TiV2NbO8 (Cmm2); GGA-PBE; density of electronic states g(E) within roughly 0.4 eV on either side of the Fermi level 0.374 states/eV per atom; spin polarization near EF 88.02 %; maximum local spin moment 1.071 μB
Cu6B2C3O3 (Pmm2); optB86b-vdW; density of electronic states g(E) within roughly 0.4 eV on either side of the Fermi level 0.337 states/eV per atom
PtMo3Te8 (Pmm2); rev-vdW-DF2; density of electronic states g(E) within roughly 0.4 eV on either side of the Fermi level 0.395 states/eV per atom
CaMnSO2 (P4/mmm), at a pressure of 6 GPa; GGA-PBE; density of electronic states g(E) within roughly 0.4 eV on either side of the Fermi level 0.256 states/eV per atom; maximum local spin moment 2.499 μB
Fe2GaO4 (Imma), under biaxial strain of +1.2% in the (001) plane; GGA-PBE (remark: doubtful); density of electronic states g(E) within roughly 0.4 eV on either side of the Fermi level 0.528 states/eV per atom; spin polarization near EF 2.29 %
NbWMo2S8 (P-6m2); optB88-vdW (remark: doubtful); density of electronic states g(E) within roughly 0.4 eV on either side of the Fermi level 0.189 states/eV per atom
NbW2MoS8 (P3m1), -2% biaxial strain in the (0001) plane; PBE+D3(BJ); density of electronic states g(E) within roughly 0.4 eV on either side of the Fermi level 0.191 states/eV per atom; elastic strain energy 13.33 meV/atom; mean in-plane normal stress in the tension-positive convention -6.079 GPa
4Hb-TaSe2, under biaxial strain of -3.6% in the (0001) plane, other dimensions fixed; GGA-PBE; density of electronic states g(E) within roughly 0.4 eV on either side of the Fermi level 0.486 states/eV per atom
Sr3Ru2O5Br2 (I4/mmm), under biaxial strain of +3% in the (001) plane, other dimensions fixed; GGA-PBE; density of electronic states g(E) within roughly 0.4 eV on either side of the Fermi level 0.646 states/eV per atom
brunogeierite (GeFe2O4), under biaxial strain of +1.5% in the (111) plane; GGA-PBEsol; density of electronic states g(E) within roughly 0.4 eV on either side of the Fermi level 0.455 states/eV per atom; spin polarization near EF -98.49 %; maximum local spin moment 3.409 μB; elastic strain energy 2.947 meV/atom; vs measured: unstrained GeFe2O4 (Fd-3m): ordered moment = 4.05 μB (for Fe, 1.8 K, neutron powder diffraction)
Sn3C2Ge (P3m1); rev-vdW-DF2; density of electronic states g(E) within roughly 0.4 eV on either side of the Fermi level 0.216 states/eV per atom
WCo2Al (Fm-3m), spins alternating (001) planes; GGA-PBE; density of electronic states g(E) within roughly 0.4 eV on either side of the Fermi level 0.840 states/eV per atom; maximum local spin moment 0.815 μB; E − E(FM start) 7.48 meV per Co atom
TiCo6Ge3Si3 (P3m1); GGA-PBEsol; density of electronic states g(E) within roughly 0.4 eV on either side of the Fermi level 0.721 states/eV per atom; maximum local spin moment 0.000 μB
LiCu3O2 (Pn-3m); r²SCAN; density of electronic states g(E) within roughly 0.4 eV on either side of the Fermi level 0.724 states/eV per atom
RuCuAl12 (Amm2), at a pressure of 10 GPa; LDA; density of electronic states g(E) within roughly 0.4 eV on either side of the Fermi level 0.386 states/eV per atom
Nb3WO8 (Immm), -1.5% strain applied along the [010] axis; GGA-PBE; density of electronic states g(E) within roughly 0.4 eV on either side of the Fermi level 0.463 states/eV per atom
WTa3Se4Te4 (P3m1), +1% strain applied along the [0001] axis; rVV10 (remark: doubtful); density of electronic states g(E) within roughly 0.4 eV on either side of the Fermi level 0.602 states/eV per atom
TaNbN2 (P321), +1.5% strain along [1-100], no Poisson relaxation; GGA-PBEsol; density of electronic states g(E) within roughly 0.4 eV on either side of the Fermi level 0.127 states/eV per atom; elastic strain energy 3.943 meV/atom; σ_uniaxial (tensile > 0) 7.733 GPa
TiNbVN3 (C2/m); revTPSS; density of electronic states g(E) within roughly 0.4 eV on either side of the Fermi level 0.523 states/eV per atom
W2Mo2SeTe7 (Pm), under biaxial strain of +2% in the (001) plane; rev-vdW-DF2; density of electronic states g(E) within roughly 0.4 eV on either side of the Fermi level 0.334 states/eV per atom
gray antimony (Sb); r²SCAN (remark: doubtful); density of electronic states g(E) within roughly 0.4 eV on either side of the Fermi level 0.126 states/eV per atom
Ti3TaCo12 (R-3m), under biaxial strain of +1.2% in the (0001) plane; GGA-PBE; density of electronic states g(E) within roughly 0.4 eV on either side of the Fermi level 1.206 states/eV per atom
NbSSe (P-6m2), P-6m2-ordered, unlike-pair fraction 30%; r²SCAN (remark: doubtful); density of electronic states g(E) within roughly 0.4 eV on either side of the Fermi level 0.684 states/eV per atom
Ni3GeSi2 (Pm), -1% strain applied along the [001] axis; GGA-PBEsol; density of electronic states g(E) within roughly 0.4 eV on either side of the Fermi level 0.315 states/eV per atom
TaNb5P6 (Imm2), under biaxial strain of +1.2% in the (010) plane; LDA; density of electronic states g(E) within roughly 0.4 eV on either side of the Fermi level 0.278 states/eV per atom
β-Ag2Te (P21/c), +0.75% biaxial strain in the (001) plane; LDA; density of electronic states g(E) within roughly 0.4 eV on either side of the Fermi level 0.152 states/eV per atom
TiMo3CN3 (P3m1), under biaxial strain of -2.25% in the (11-20) plane, other dimensions fixed; r²SCAN; density of electronic states g(E) within roughly 0.4 eV on either side of the Fermi level 0.409 states/eV per atom; elastic strain energy 29.15 meV/atom; mean in-plane normal stress in the tension-positive convention -21.30 GPa
WZr2SnTe8 (Pm), at 4 GPa; rev-vdW-DF2; density of electronic states g(E) within roughly 0.4 eV on either side of the Fermi level 0.482 states/eV per atom
Mn3PdN (P-4m2); GGA-PBEsol; density of electronic states g(E) within roughly 0.4 eV on either side of the Fermi level 0.723 states/eV per atom; maximum local spin moment 3.156 μB
rhombohedral Bi (R-3m); LDA (remark: doubtful); density of electronic states g(E) within roughly 0.4 eV on either side of the Fermi level 0.163 states/eV per atom; Drude ħω_p (c-axis component) 1.692 eV; bulk resistivity × MFP, directional mean 88.18 10⁻¹⁶ Ω m²; (ρλ)_ab 77.53 10⁻¹⁶ Ω m²; c-axis resistivity–mean free path product 121.6 10⁻¹⁶ Ω m²
GaB3N2P2 (Cm), -1% biaxial strain in the (001) plane; GFN1-xTB (tight binding); density of electronic states g(E) within roughly 0.4 eV on either side of the Fermi level 0.119 states/eV per atom
ZrTi3Mo4Si8 (C2), -2.25% strain along [100], no Poisson relaxation; r²SCAN; density of electronic states g(E) within roughly 0.4 eV on either side of the Fermi level 0.531 states/eV per atom